Computed values

Q: What does PBEsol give for TiTaCo3Al3 (space group Pmm2) (at 4.5 GPa)?
A: The volume is 13 Å³/atom.

Q: What does rev-vdW-DF2 give for ZnSnO2 (space group #129)?
A: The volume is 15 Å³/atom.

Q: What does SevenNet-0 (machine-learned potential) give for ZrWC2 (space group #187) (+2.4% [1-100] uniaxial strain)?
A: The volume is 12 Å³/atom.

Q: What does PBEsol give for NbSiC2 (space group #186)?
A: The volume is 12 Å³/atom.

Task: estimate the PBE result for Si2As2O (space group #139).
Answer: volume 22 Å³/atom

Q: What does PBE give for HgTe (space group F-43m)?
A: The volume is 37 Å³/atom.
When it is measured, the volume is 34.01 Å³/atom (diffraction).

Task: estimate the PET-MAD-S 1.6 (machine-learned potential) result for Ti2MoN3 (space group I4/mmm) (at 12 GPa).
Answer: volume 9 Å³/atom

Q: What does rSCAN give for CdZnSSe (space group P3m1)?
A: The volume is 24 Å³/atom.

Q: What does Tersoff (force field) give for wurtzite ZnO (space group P63mc) (-1.5% biaxial strain in the (0001) plane)?
A: The volume is 12 Å³/atom.
Experiment gives unstrained ZnO (P63mc) a volume of 11.90 Å³/atom (298 K, diffraction).

Task: estimate the CHGNet 0.3.0 (machine-learned potential) result for MgCdGa2Al2O8 (space group Imm2) (+1% uniaxial strain along [100]).
Answer: volume 11 Å³/atom

Task: estimate the PBE result for YAl4BN6 (space group P3m1) (at 3 GPa).
Answer: volume 11 Å³/atom

Q: What does SevenNet-0 (machine-learned potential) give for Cs2FI (space group P4/mbm)?
A: The volume is 46 Å³/atom.

Task: estimate the MACE-MPA-0 (machine-learned potential) result for LiTaO3 (space group P4/mbm).
Answer: volume 12 Å³/atom
Experimentally, LiTaO3 (R3c) has a volume of 10.56 Å³/atom (diffraction).

Task: estimate the GFN1-xTB (tight binding) result for SnPb3Se2Te2 (space group #6).
Answer: volume 27 Å³/atom

Q: What does PBEsol give for Ta2O5 (space group #55) (biaxially strained by -1% in the (001) plane)?
A: The volume is 17 Å³/atom.
As measured, unstrained Ta2O5 (Pmmm) has a volume of 12.73 Å³/atom (diffraction).

Q: What does WC give for wurtzite InP (biaxially strained by +2% in the (0001) plane)?
A: The volume is 26 Å³/atom.
Experimentally, unstrained InP (F-43m) has a volume of 25.41 Å³/atom (diffraction).

Q: What does PBE give for NiCu (space group #65)?
A: The volume is 11 Å³/atom.

Task: estimate the MACE-MPA-0 (machine-learned potential) result for orthorhombic KNbO3.
Answer: volume 14 Å³/atom
In experiments on it, the volume is 12.94 Å³/atom (diffraction).

Task: estimate the SevenNet-l3i5 (machine-learned potential) result for AuZn3SbO6 (space group #167).
Answer: volume 13 Å³/atom

Q: What does MEAM (force field) give for MnFeNi (space group P3m1)?
A: The volume is 12 Å³/atom.

Task: estimate the PBEsol result for PtPdSi2 (space group #31) (-3% [100] uniaxial strain).
Answer: volume 15 Å³/atom

Task: estimate the SCAN result for B2 AlRu (space group Pm-3m).
Answer: volume 13 Å³/atom
Experiment gives it a volume of 13.39 Å³/atom (diffraction).

Task: estimate the PBEsol result for In4SeS3 (space group #6).
Answer: volume 24 Å³/atom

Task: estimate the optB88-vdW result for Al2NP (space group P3m1).
Answer: volume 15 Å³/atom

Q: What does PBE give for Ca2Sc2O5 (space group #46)?
A: The volume is 14 Å³/atom.

Task: estimate the rev-vdW-DF2 result for WMoTe4 (space group P-6m2) (+4.5% biaxial strain in the (0001) plane).
Answer: volume 27 Å³/atom

Task: estimate the PET-OMat-S (machine-learned potential) result for PdHgPb4 (space group #97).
Answer: volume 27 Å³/atom

Task: estimate the PBE result for PbGe3 (space group P3m1).
Answer: volume 28 Å³/atom

Task: estimate the PET-OMat-S (machine-learned potential) result for CsScCl3 (space group #194).
Answer: volume 31 Å³/atom
Measurements on CsScCl3 (P63/mmc) find a volume of 28.28 Å³/atom (diffraction).

Task: estimate the SCAN result for Fe3CoB4 (space group Imm2).
Answer: volume 8 Å³/atom

Task: estimate the PBEsol result for Fe2Co3Ni3 (space group P4mm) (-1.5% uniaxial strain along [110]).
Answer: volume 10 Å³/atom

Task: estimate the WC result for BeCd3O4 (space group #121).
Answer: volume 13 Å³/atom